TaRu5Si4 (R-3m) | DFT (r2SCAN) | cell volume per atom: 13.1 Å^3/atom
Mg3ZnS4 (P-43m) | DFT (r2SCAN) | cell volume per atom: 21.9 Å^3/atom
Zn15Sn16CSb32 (P-4) | HSEsol | cell volume per atom: 30.6 Å^3/atom
ZnGaSnSb3 (C2221) | r²SCAN+rVV10 | cell volume per atom: 30.2 Å^3/atom
CsGdMo2O8 (Pccm) | DFT (r2SCAN) | cell volume per atom: 16.5 Å^3/atom [measured: CsGdMo2O8 (P2/c): volume 16.25 Å³/atom (300 K, diffraction)]
Sc4InN3 (P63/mmc) | r²SCAN+rVV10 | cell volume per atom: 14.1 Å^3/atom
Ni9O10 (P-1) | DFT (r2SCAN) | cell volume per atom: 9.3 Å^3/atom
Heusler ScNi2Ga | DFT (r2SCAN) | cell volume per atom: 13.4 Å^3/atom [measured: volume 13.67 Å³/atom (diffraction)]
Y4Se7 (P-4b2) | optB86b-vdW | cell volume per atom: 23.9 Å^3/atom
CuGaTeS (I212121) | DFT (r2SCAN) | cell volume per atom: 22.7 Å^3/atom
ErSiO (R-3m) | DFT (r2SCAN) | cell volume per atom: 16.6 Å^3/atom
DyNiGa2 (Cmcm) | DFT (r2SCAN) | cell volume per atom: 17.0 Å^3/atom